{"compound": "ordered Hf0.5Zr0.5Al3 (100) surface", "space_group": "I4mm, #107", "system": "4.0 Å film", "method": "GGA-PBE", "electron work function [eV]": 4.17}
{"compound": "TaNb2N3 (010) surface", "space_group": "Cm, #8", "system": "8.8 Å film", "method": "GGA-PBE", "electron work function [eV]": 4.24}
{"compound": "WGeSi (100) surface", "space_group": "C2/m, #12", "system": "4.1 Å film", "method": "GGA-PBEsol", "electron work function [eV]": 4.79}
{"compound": "rock-salt TaC", "space_group": "Fm-3m", "system": "(001) surface, 6.7 Å film", "experiment": "work function 4.3 eV ((001) face, experiment quoted from Aizawa)", "method": "GGA-PBEsol", "electron work function [eV]": 3.60}
{"compound": "NbWO4 (010) surface", "space_group": "Cmmm, #65", "system": "14.1 Å film", "method": "RPBE", "electron work function [eV]": 4.75}
{"compound": "WC-type vanadium nitride (11-20) surface", "space_group": "P-6m2, #187", "system": "6.8 Å film", "experiment": "VN (Fm-3m): work function 3.56 eV", "method": "GGA-PBEsol", "electron work function [eV]": 4.14}
{"compound": "Ni2GeSi", "space_group": "Pmn21", "system": "(010) surface, 10.5 Å film", "method": "GGA-PBEsol", "electron work function [eV]": 4.73}
{"compound": "HfWC (11-20) surface", "space_group": "P3m1, #156", "system": "4.6 Å film", "method": "GGA-PBEsol", "electron work function [eV]": 3.58}